Computed values

CdZnSe2 [P3m1]
functional: DFT-HSE06
calculated smallest direct gap: 1.794 eV
measured: CdZnSe2 (alloy, F-43m): band gap 2.1 eV (experimental value quoted from Adachi's 2009 compilation)

Ruddlesden-Popper barium orthostannate, (001) biaxial strain, ε = -3.6%
functional: DFT-PBE
volume: 16.2 Å³ per atom
measured: unstrained Ba2SnO4 (I4/mmm): volume 16.17 Å³/atom (diffraction)

monoclinic HZO [P2₁, No. 4]
functional: DFT-PBEsol
calculated smallest direct gap: 3.753 eV

HfZr3 [P-6m2]
functional: DFT (LDA)
formation energy: 0.00 eV per atom

NbSnSe2Te2 [P2/m]
functional: DFT-PBE
density of states within about 0.2 eV of the Fermi level: 0.471 states/eV per atom

tetragonal ZnCdTe₂ [P4̄m2, No. 115], [001] axis strained uniaxially by +1.6%
functional: PET-MAD-S 1.6 (machine-learned potential)
energy relative to the unstrained cell: 0.923 meV/atom
uniaxial stress, positive in tension: 0.585 GPa

tetragonal CrLi₂Se₂ [P4̄m2, No. 115]
functional: DFT-PBEsol
formation energy: -0.72 eV per atom

monoclinic Sn₂Si₃ [C2/m, No. 12], [001], [010] shear strain component = +3.6%
functional: HSE06@PBE
calculated band gap: 0.62 eV